crystal & symmetry & case & expt. & theory & remark & result \\
\hline
Ga3Al2AsSb4 & Imm2 & -0.75% uniaxial strain along [010] & - & evGW0@r2SCAN & - & computed E_g (direct) 1.195 eV \\
K3Na6As2P & Immm & +1.5% (010) biaxial strain & - & HSE06 & - & longest K bond length in the first coordination shell 3.214 Å; strain perpendicular to the (010) plane -1.098 % \\
Au2SiSe3 & Cmc21 & - & - & PBEsol & - & m_e* 0.31 m_e \\
Mg3CdGe8 & R-3m & - & - & r2SCAN & - & ΔH_f 0.03 eV atom⁻¹ \\
epsilon-Ag3Sn & Pmmn & - & - & LDA & - & density of electronic states g(E) within roughly 0.2 eV on either side of the Fermi level 0.279 states/eV per atom \\
Ca2Ag & I4/mcm & - & - & r2SCAN+SOC & - & volume per atom 31.0 Å³ per atom \\
MgCd2S2Se & Imm2 & at a pressure of 1 GPa & - & PET-MAD-S 1.6+D3(BJ) (machine-learned potential) & without LO-TO splitting & highest phonon wavenumber at q = 0 (without LO–TO splitting) 356 1/cm \\
ScInAlN3 & P3m1 & at a pressure of 8 GPa & - & PET-OMAD-S (machine-learned potential) & - & isotropic average of the lattice thermal conductivity tensor at 300 K 13.02 W/m·K; phonon thermal conductivity perpendicular to the c-axis at 300 K 13.78 W/m·K; c-axis lattice thermal conductivity at 300 K 11.49 W/m·K; direction-averaged lattice contribution to the thermal conductivity at 300 K with every element isotopically pure 13.03 W/m·K \\
B1 indium(III) phosphide & - & -0.75% uniaxial strain parallel to [111] & unstrained InP (F-43m): volume 25.27 Å³/atom (diffraction) & HSE06 & - & volume per atom 20.5 Å³ per atom \\
Y4As3Sb & Cmmm & - & - & r2SCAN+SOC & - & ΔH_f -1.71 eV atom⁻¹ \\
PdAl2 & P-62m & - & - & LDA & - & volume per atom 14.6 Å³ per atom \\
B7NSb6 & I-4m2 & - & - & PBEsol & - & density of electronic states g(E) within roughly 0.4 eV on either side of the Fermi level 0.086 states/eV per atom \\
Li2ScGaSe4 & I-4 & - & - & PBEsol & - & c33 46.46 GPa; c44 14.47 GPa; ν (Hill average) 0.364; polycrystalline P-wave velocity 3.598 km s⁻¹; v_t (polycrystal) 1.663 km s⁻¹; θ_D^el 192.1 K \\
Co2LiSn & Fm-3m & - & - & LDA & - & density of electronic states g(E) within roughly 0.2 eV on either side of the Fermi level 0.762 states/eV per atom; Fermi velocity averaged over the Fermi surface 3.102 10⁵ m/s \\
BSi2As & I-42d & -0.75% (001) biaxial strain & - & r2SCAN+D3(BJ) & - & volume per atom 15.9 Å³ per atom \\
SnPbSi2Se6 & P312 & - & - & r2SCAN & doubtful: the gap is so narrow that the bands may be inverted & hole effective mass (harmonic mean over directions) 1.139 m_e \\
MnCoPtNi & Pmmm & (001) biaxial strain, ε_∥ = +1.5%, ε_⊥ = 0 & - & WC & - & density of electronic states g(E) within roughly 0.2 eV on either side of the Fermi level 1.200 states/eV per atom; Fermi velocity averaged over the Fermi surface 2.738 10⁵ m/s; spin polarisation in the vicinity of the Fermi level -26.57 %; maximum site-projected spin moment 3.360 μB \\
MgZn3S4 & P-4m2 & on the lattice of CdZn3S4 & Zn0.75Mg0.25S (alloy, P63mc): band gap 3.95 eV (film, 300 K, optical transmission) & r2SCAN & - & computed energy gap 2.81 eV \\
Mg2AlSi & Amm2 & same cell size and shape as Mg2GaSi & - & r2SCAN & - & electron-phonon interaction constant lambda 0.323; mean free path of electrons at 300 K 17.47 nm \\
PbSi7C2Ge6 & Imm2 & - & - & r2SCAN & - & density of electronic states g(E) within roughly 0.4 eV on either side of the Fermi level 0.189 states/eV per atom \\
Mg2La & Fd-3m & - & band gap 0 eV (C15, a metal, no gap) & HSE06 & - & computed energy gap 0.00 eV \\
divanadium pentasulfide & P2_1/m & - & - & HSE06+D3(BJ) & - & m_e* 0.41 m_e \\
AgScSiSe4 & I-4 & - & - & MS1 & - & m_e* 0.81 m_e \\
MoIr & P4/mmm & same cell size and shape as VIr & unstrained MoIr (Pmma): band gap 0 eV (a metal, no gap) & HSE06 & - & computed energy gap 0.00 eV \\